First-principles data

With r2SCAN+U, we obtain for KAgFe4O8 in R3m a volume per atom of 14 Å^3/atom.
With r2SCAN+rVV10, we obtain for RbLuSn2Se6 in P1 a density ρ of 5.12 g/cm3 and a cohesive energy (E_coh) of 3.82 eV/atom.
Calculations on Ni2IrSi in Imma with r²SCAN yield a magnetic moment per atom of 0.2 μ_B/atom.
Calculations on LaBiO2I2 in P4mm with r2SCAN+rVV10 yield a density ρ of 6.87 g/cm3, an energy above the lowest-energy combination of other phases of 20 meV atom⁻¹ and a cohesive energy (E_coh) of 4.62 eV/atom.
With r²SCAN, we obtain for CaLu2Ag2S5 in R3m a compression modulus of 66 GPa.
Calculations on Cs2Tl4SbF9 in Cm with r2SCAN+rVV10 yield a formation energy per atom of -2.4 eV/atom.
Calculations on La2PtO4 in I4/mmm with HSE yield a volume per atom of 15 Å^3/atom.
With r²SCAN, we obtain for LuScNi2 in Pmmn a calculated energy band gap of 0.0 eV.
With r2SCAN+rVV10, we obtain for geikielite (magnesium titanium trioxide) in R-3 a compression modulus of 183 GPa. As measured, it has a bulk modulus of 161 GPa (single crystal, high-pressure single-crystal X-ray diffraction).
Calculations on CrBe3 in P63/mmc with r²SCAN yield a magnetic moment per atom of 0.0 μ_B/atom.
With GGA-PBE, we obtain for LaPtAl4Si2 in P4/mmm a formation energy per atom of -0.7 eV/atom.
With AFQMC on cohesion (against r2SCAN), we obtain for KCuF4 in C2/m an AFQMC correction to the cohesive energy of -0.25 eV/atom.
With r²SCAN, we obtain for LaTcGe in P4/nmm a formation energy per atom of -0.5 eV/atom.
With r²SCAN, we obtain for LaWRu4Ge3 in I4mm a compression modulus of 172 GPa.
With r²SCAN, we obtain for MnPb8O in Pmmn a density ρ of 10.31 g/cm3, an energy above the lowest-energy combination of other phases of 66 meV atom⁻¹, a cohesive energy (E_coh) of 3.18 eV/atom and a N(EF) of 0.43 per eV per atom.
With r²SCAN, we obtain for K4Tc2NCl9 in P4/mmm a magnetic moment per atom of 0.0 μ_B/atom.